With r2SCAN+rVV10, we obtain for La5BiTe4 (I4/mmm) a volume per atom of 34.2 Å^3/atom.
Calculations on tetragonal GeLaPd₂Pt (I4mm) with r²SCAN yield a volume per atom of 19.3 Å^3/atom.
Calculations on rhombohedral Hf₃N₈NbSc₃ (R-3m) with r²SCAN yield a volume per atom of 12.0 Å^3/atom.
Calculations on BiInO2 (R-3m) with r²SCAN yield a volume per atom of 16.8 Å^3/atom.
Calculations on Nb10Ge6N (P-31m) with r²SCAN yield a volume per atom of 15.9 Å^3/atom.
Calculations on La6Cu2Al (Immm) with r²SCAN yield a volume per atom of 30.2 Å^3/atom.
With r²SCAN, we obtain for PdCuAu (Cmcm) a volume per atom of 14.8 Å^3/atom.
With r²SCAN, we obtain for UNiC2 (P4/nmm) a volume per atom of 11.2 Å^3/atom.
With r²SCAN, we obtain for monoclinic CaPt₃Si₂ (C2/m) a volume per atom of 16.8 Å^3/atom.
Calculations on monoclinic Bi₂F₈Sn (C2/m) with r²SCAN yield a volume per atom of 14.4 Å^3/atom.
With r²SCAN, we obtain for CaRhGe3 (Cmmm) a volume per atom of 19.9 Å^3/atom.
Calculations on monoclinic Cs₃DyPr₂S₆ (C2/m) with r2SCAN+rVV10 yield a volume per atom of 30.4 Å^3/atom.
Experimentally, Au2Sr3 (R-3) has a volume of 32.59 Å³/atom (diffraction). Calculations on rhombohedral Au₂Sr₃ (R-3) with r²SCAN yield a volume per atom of 33.3 Å^3/atom.
Calculations on orthorhombic B₂PuTc (Pnma) with r²SCAN yield a volume per atom of 12.7 Å^3/atom.
With r2SCAN+rVV10, we obtain for triclinic SrC₄O₄·3H₂O (P-1) a volume per atom of 9.7 Å^3/atom.
Calculations on cubic In₂Ni (Fm-3m) with r²SCAN yield a volume per atom of 19.5 Å^3/atom.